{"formula": "InAuO", "sg": "Cmme", "xc": "PBE+D3(BJ)", "volume per atom [Å³ per atom]": 20.5}
{"formula": "ordered WSe1.5Te0.5", "case": "2D slab", "xc": "LDA", "remark": "doubtful", "E_vac − E_VBM [eV]": 5.45}
{"formula": "ordered Sn0.2Si0.8C", "sg": "I-4", "case": "at 12 GPa", "xc": "PET-OMat-S (machine-learned potential)", "volume per atom [Å³ per atom]": 10.8}
{"formula": "ordered In0.5Ga0.5As0.5Sb0.5", "sg": "Pmm2", "case": "+3% biaxial strain in the (001) plane, other dimensions held", "xc": "PBEsol", "lowest optical-branch frequency at the BZ center (negative for an imaginary mode) [cm-1]": 52.79}
{"formula": "ordered Ge0.25Si0.75", "sg": "Imm2", "case": "+1% biaxial strain in the (010) plane", "xc": "SevenNet-0 (machine-learned potential)", "volume per atom [Å³ per atom]": 21.6}
{"formula": "rhombohedral antimony", "sg": "R-3m", "case": "+1.2% biaxial strain in the (0001) plane", "experiment": "unstrained Sb (R-3m): volume = 30.21 Å³/atom (299 K, diffraction)", "xc": "PET-OMat-S (machine-learned potential)", "volume per atom [Å³ per atom]": 32.3}
{"formula": "Mg3SeTe2", "sg": "P3m1", "xc": "PBEsol", "lowest optical-branch frequency at the BZ center (negative for an imaginary mode) [cm-1]": 32.39, "average high-frequency dielectric constant": 5.391, "direction-averaged n(0)": 2.322}
{"formula": "ScInGa2O6", "sg": "Cm", "xc": "MACE-MPA-0 (machine-learned potential)", "bulk modulus [GPa]": 119}
{"formula": "1T-vanadium ditelluride", "sg": "P-3m1", "xc": "LDA", "lowest optical-branch frequency at the BZ center (negative for an imaginary mode) [cm-1]": 112.9}
{"formula": "ordered Cd0.8Hg0.2Se", "sg": "P3m1", "case": "P3m1 order with 20% unlike pairs", "xc": "Stillinger-Weber (force field)", "volume per atom [Å³ per atom]": 27.8}
{"formula": "MnTiO2Br2", "sg": "Pmm2", "xc": "rev-vdW-DF2", "length of lattice vector a [angstrom]": 3.443, "unit cell dimension b [angstrom]": 3.786, "cell parameter along the c axis [angstrom]": 8.586, "volumetric mass density [g/cc]": 4.372, "average nearest-neighbour interatomic distance [angstrom]": 2.175, "min. Br–1NN distance [angstrom]": 2.506}
{"formula": "CsLiMoSe4", "sg": "F-43m", "xc": "PBEsol", "formation energy [eV/atom]": -0.56}
{"formula": "diamond-cubic Si", "sg": "Fd-3m", "case": "at 8 GPa", "experiment": "Si (diamond cubic, Fd-3m) at ambient pressure: band gap = 1.1 eV", "xc": "HSE06", "calculated energy band gap [eV]": 1.03}
{"formula": "BaPbTi2O6", "sg": "I4mm", "xc": "PBE", "volumetric mass density [g/cc]": 6.258, "average nearest-neighbour interatomic distance [angstrom]": 2.025, "length of lattice vector a [angstrom]": 5.501, "cell parameter along the c axis [angstrom]": 9.405, "mean Ba-site bond distance (CN = 4) [angstrom]": 2.773}
{"formula": "NbMoN2", "sg": "P-3m1", "xc": "PET-OMAD-S (machine-learned potential)", "θD from the mean sound velocity [K]": 728.4}
{"formula": "Mg2ZnO3", "sg": "C2/m", "xc": "PBEsol", "calculated energy band gap [eV]": 3.01}
{"formula": "SbGaS2Te", "sg": "Imm2", "xc": "PBEsol", "formation energy [eV/atom]": -0.17}
{"formula": "ordered WTaS1.5Se2.5", "sg": "P3m1", "xc": "r2SCAN+rVV10", "density of states within about 0.4 eV of the Fermi energy [states/eV per atom]": 0.333}
{"formula": "ZrWMo2N4", "sg": "P-3m1", "xc": "SevenNet-l3i5 (machine-learned potential)", "formation energy [eV/atom]": -0.56}
{"formula": "ZrNbPt2", "sg": "Amm2", "xc": "PBEsol", "calculated energy band gap [eV]": 0.00}
{"formula": "Ge3SiO8", "sg": "R-3", "case": "+0.8% uniaxial strain along [1-100]", "xc": "PBEsol", "length of lattice vector a [angstrom]": 6.573, "cell parameter along the c axis [angstrom]": 8.158, "volumetric mass density [g/cc]": 6.133, "average nearest-neighbour interatomic distance [angstrom]": 1.856, "min. Ge–1NN distance [angstrom]": 1.893, "longest center-to-vertex distance in the Ge coordination polyhedron [angstrom]": 1.965}
{"formula": "Ti", "sg": "Fm-3m", "experiment": "Ti (P63/mmc): shear modulus = 44.8 GPa (99.0% Ti), Young's modulus = 107 GPa (>99% pure)", "xc": "GFN1-xTB (tight binding)", "arithmetic mean of the Voigt and Reuss shear moduli [GPa]": 63.17, "Hill-averaged Young's modulus [GPa]": 166.8, "elastic modulus C11 [GPa]": 226.3, "elastic modulus C12 [GPa]": 119.5, "elastic modulus C44 [GPa]": 70.65}
{"formula": "LiTaO3", "sg": "Cmcm", "xc": "r²SCAN", "energy difference ΔE with respect to the R3c phase [meV per atom]": 204.5}
{"formula": "SnGeSi4", "sg": "Cm", "case": "+0.8% uniaxial strain along [100]", "xc": "r²SCAN", "remark": "doubtful: the gap is so narrow that the bands may be crossed or inverted", "calculated energy band gap [eV]": 0.11}